Computed values

When Al4In2As3Sb3 (Cm, no. 8) is calculated with PBEsol, the Voigt–Reuss–Hill shear modulus is 29.50 GPa, the aggregate Young's modulus Y (VRH) is 75.42 GPa, the Poisson's ratio (Voigt–Reuss–Hill average) is 0.278 and the empirically predicted hardness HV is 4.455 GPa.
When Fe substituting for Li (3-fold site) in anticotunnite dilithium oxide (substitution level 1/16) is calculated with PBEsol+SOC, the net magnetic moment of the simulation cell (spin only) is 2.998 μB, the largest single-site spin moment (m_max) is 2.726 μB and the maximum on-site orbital magnetic moment (absolute value) is 0.172 μB.
We ran HSE06 on a neutral Mg-on-Cu antisite defect in Cu2Mg2Ca (C2/m, no. 12) (45-atom cell, chemical potentials of the pure elements) (remark: doubtful: it includes the strain energy of another functional's geometry) and found that its formation enthalpy is 0.82 eV.
When S substituting for At (site 1 of 2) in LaFAt2 (R3m) (1 in 14) is calculated with SOGGA (remark: doubtful: it includes the strain energy of another functional's geometry), the energy of substitution is 1.21 eV.
We ran PET-MAD-S 1.6 (machine-learned potential) on the (001) surface of magnesium tetraboride (MgB4) (Pnma, no. 62) (11.1 Å thick) and found that its surface formation energy is 2.28 J m⁻².
When Ti2Se3 (R-3c, no. 167) is calculated with r2SCAN+SOC (remark: doubtful: it includes the strain energy of another functional's geometry), the enthalpy of formation is -1.31 eV/atom.
When the (100) surface of BiTi2Zr2Sb (I4mm, no. 107) (4.0 Å thick) is calculated with LDA (remark: doubtful: it includes the strain energy of another functional's geometry), the surface formation energy is 1.82 J m⁻².
When a sheet of stannous selenide (SnSe) (P2_1/m, no. 11) (4 ML) is calculated with HSE06 (remark: doubtful: the cells may differ in a second way, such as a distortion that only some of them made, so their differences needn't come from the stated change), the ionization potential is 4.43 eV. In the lab, SnSe (orthorhombic (GeS-type, Pnma)) shows an ionisation energy of 4.92 eV ((100) face, XPS secondary cut-off).
We ran PBEsol on the (100) surface of Zn7Al (I4/mmm) (3.9 Å film) (remark: doubtful) and found that its work function Φ is 4.23 eV.
We ran HSE06 on Sn substituting for Al in rhombohedral lanthanum aluminium oxide (R-3c, no. 167) (substitution level 1/8) and found that its calculated energy gap between occupied and unoccupied states is 0.000 eV.
We ran HSE06 on the (010) surface of BiRhSr (P2_1/m, no. 11) (4.5 Å thick) and found that its electronic DOS in a window of about ±0.2 eV centered on the Fermi energy is 0.738 states/eV per atom.
When YPdZn (P-62m) is calculated with HSE06 (remark: doubtful: it includes the strain energy of another functional's geometry), the enthalpy of formation is -0.84 eV/atom.